DFT results

Cd3ZnTe4 (I-42m) by HSE06+D3 => magnetic moment 0.0 μB per atom
Au₃CsS₂ (P3̄m1) by r2SCAN+rVV10 => atomic volume 28 Å³/atom [observed: volume 28.11 Å³/atom (diffraction)]
Li₂NaNbO₁₂Si₄ (P2₁) by r2SCAN meta-GGA => average surface energy γ_avg of the Wulff particle 0.29 J/m², relative area of the most exposed facet family in the Wulff construction 84 %
Au₆CsY₂ (P6/mmm) by r2SCAN meta-GGA => magnetic moment 0.0 μB per atom
C₃Hf₁₂N₁₂Sr (C2/m) by r2SCAN meta-GGA => magnetic moment 0.0 μB per atom
Al₆Rb₇Si₆ (Fmmm) by DFT (PBEsol) => relative area of the most exposed facet family in the Wulff construction 78 %, crystal elongation from the Wulff construction 1.07
C₂Hf₃Zn₂ (R3̄m) by r2SCAN meta-GGA => shear modulus 82 GPa, E 205 GPa
O₄SeZr (Pnma) by r2SCAN+rVV10 => magnetic moment 0.0 μB per atom
O₂Te (P2₁/c) by HSE06 hybrid DFT => computed direct band gap 4.36 eV [observed: O2Te (alpha-O2Te (paratellurite), P41212): smallest direct gap 3.79 eV (powder, diffuse reflectance spectroscopy)]
NASICON-type MgO₂₄P₆Ti₄(011̄2) surface by r2SCAN meta-GGA => surface energy σ 0.8 J/m²
CoPY₂ (P6₃/mmc) by r2SCAN meta-GGA => largest atomic magnetic moment 0.61 μB, saturation magnetic polarisation Js 0.00 T, magnitude of the spin polarisation of the Fermi-level density of states 0.00 %, E(lowest non-FM order) − E(FM) -24.6 meV per magnetic atom
AgAl₆Ba₁₆NbS₄₀Sb₈ (Cm) by HSEsol => computed band gap with SOC 1.69 eV, mass density 4.20 g/cm3, decomposition energy (negative if stable) 25 meV per atom
LiMg₂₂Tb₆ (Fm3̄m) by r2SCAN meta-GGA => atomic volume 25 Å³/atom
S₈V₅ (P6₃/mmc) by r2SCAN meta-GGA (remark: the magnetic order is undecided) => magnetic moment 0.2 μB per atom
tetragonal LaOF (P4/nmm) by r2SCAN meta-GGA => computed electronic band gap 5.0 eV
Tl3NbS4 (Pnma) by DD-r2SCANH with spin-orbit coupling => difference between the lowest direct and fundamental band gaps (E_dir − Eg) in DD-r2SCANH 0.07 eV
LuAsO4 (I41/a) by HSE06 hybrid DFT => computed electronic band gap 5.9 eV
MgNiPt₂ (P4/mmm) by r2SCAN meta-GGA => largest atomic magnetic moment 0.90 μB, saturation magnetic polarisation Js 0.25 T, magnitude of the spin polarisation of the Fermi-level density of states 46 %, E(lowest non-FM order) − E(FM) 35 meV per magnetic atom
BiIn₃Se (P2₁/m) by r2SCAN+rVV10 => crystal elongation from the Wulff construction 1.07, degree of flatness of the equilibrium particle shape 1.16, relative area of the most exposed facet family in the Wulff construction 21 %, average surface energy γ_avg of the Wulff particle 0.42 J/m², E_f of a 5 nm nanoparticle -0.116 eV per atom, ECS sphericity 0.93
Nb4C3Sb2 (P-3m1) by r2SCAN+rVV10 => magnetic moment 0.0 μB per atom
BaMo3N6 (P-62m) by r2SCAN meta-GGA (remark: the magnetic order is undecided) => largest atomic magnetic moment 0.17 μB, saturation magnetic polarisation Js 0.00 T, magnitude of the spin polarisation of the Fermi-level density of states 0.00 %, E(lowest non-FM order) − E(FM) -4 meV per magnetic atom
Au₃NiPb₄Sc₄ (P4̄3m) by r2SCAN meta-GGA => atomic volume 23 Å³/atom
Ni6GeB2 (Immm), (101) surface, no spin by r2SCAN meta-GGA => surface energy σ 2.0 J/m²
As₂Hf₂O₉ (Cmce) by r2SCAN meta-GGA => mass density 5.89 g/cm3, decomposition energy (negative if stable) 15 meV per atom, atomisation energy per atom 5.85 eV per atom